Simulation summary

[DFT (LDA)] Na6CdBr8 (Fm-3m), with the lattice vectors of Na6CdCl8: computed bandgap energy = 3.09 eV
[DFT-PBEsol] MgHfZr2 (Pmm2), at p = 8 GPa: mean atomic volume = 20.1 Å³ per atom
[DFT-PBEsol] RuCoAl2 (P4/mmm), under biaxial strain of -2.4% in the (001) plane, other dimensions fixed: softest optical mode frequency at q = 0 (negative if unstable) = 198.8 cm⁻¹
[r2SCAN+rVV10] Hf2CoNi3Si4 (C222): magnetization M = 0.14 Bohr magnetons per atom
[DFT-PBE] Ga2Pt (P4/mmm): average DOS within approximately ±0.2 eV of the Fermi level = 0.513 states/eV per atom, ⟨vF⟩ = 6.736 10⁵ m/s
[DFT-PBE] GePb2C2Sn (P3m1): average DOS within approximately ±0.2 eV of the Fermi level = 0.444 states/eV per atom
[DFT-PBE] ordered Ta0.5Nb0.5C (P-6m2), under biaxial strain of +0.8% in the (0001) plane: cell length a = 3.742 Å, c-axis length = 4.414 Å, theoretical density = 9.242 g/cm^3, mean nearest-neighbour (NN) spacing = 2.160 Å, distance from carbon to the closest atom in its first coordination shell = 2.160 Å, longest C–X distance (X = first-shell neighbor) = 2.207 Å
[rVV10] ordered PbS0.5Se0.5 (P4/nmm), [100]–[001] shear strain: +2.25% (remark: without LO-TO splitting): ω_max(Γ) = 178 cm⁻¹
[DFT-r2SCAN] caesium fluoride (CsF) (P6_3/mmc): arithmetic mean of the Voigt and Reuss shear moduli = 5.02 GPa, E_VRH = 13.86 GPa, total energy with respect to the NaCl-type structure = 46.36 meV per atom, Hill-averaged Poisson ratio = 0.382 [measured: CsF (Fm-3m): Poisson's ratio = 0.318 (Voigt-Reuss-Hill average of Haussühl's measured elastic constants); CsF (NaCl structure, Fm-3m): shear modulus = 9.61 GPa (polycrystal, 298 K, Voigt-Reuss-Hill average of single-crystal constants, from single-crystal elastic constants), Young's modulus = 25.41 GPa (polycrystal, 298 K, Voigt-Reuss-Hill average of single-crystal constants, from single-crystal elastic constants)]
[MACE-MPA-0+D3(BJ) (machine-learned potential)] Cu2InGaO4 (P-3m1): elastic stiffness constant C44 = 24.28 GPa, Hill-averaged Poisson ratio = 0.355, vL (polycrystal) = 5.535 km s⁻¹, transverse wave speed cT in a polycrystalline solid = 2.624 km s⁻¹, θD from the mean sound velocity = 377.3 K
[DFT-PBE] K2SnCl6 (P21/c): computed direct band gap = 2.909 eV
[DFT-r2SCAN] TaNbV2O10 (Pm): hole effective mass mh* harmonically averaged over directions = 2.554 mₑ